First-principles data

elpasolite Cs2NaYF6 (Fm-3m) by WC → volume 18 Å³/atom
SrTe (P63/mmc), at 1.5 GPa by optB88-vdW → volume 37 Å³/atom
AuAt (F-43m) by PET-MAD-S 1.6 (machine-learned potential) → volume 37 Å³/atom
BaTa2O6 (Pbam) by HISS → volume 14 Å³/atom
AgSn2Te3 (Immm), +2% [010] uniaxial strain by rMS-RPBEl → volume 29 Å³/atom
CdCl3FKRb (Imm2) by OFR2 → volume 26 Å³/atom
Mg3O8V2 (Cmce), +1% (001) biaxial strain by DFT-HSE06 → volume 11 Å³/atom
delafossite LaCuO2 (R-3m), +2.4% biaxial strain in the (0001) plane by DFT-r2SCAN → volume 19 Å³/atom; vs observed: unstrained LaCuO2 (R-3m): volume 18.10 Å³/atom (diffraction)
ZrTiNb4Mo6 (C2/m) by PET-OMat-S (machine-learned potential) → volume 17 Å³/atom
Al4AsNP2 (Cm) by DFT-r2SCAN → volume 18 Å³/atom
Cu3TaTi4 (P4/mmm) by AM05 → volume 15 Å³/atom
Co3FeGa4 (P4/mmm) by DFT-r2SCAN (remark: doubtful) → volume 12 Å³/atom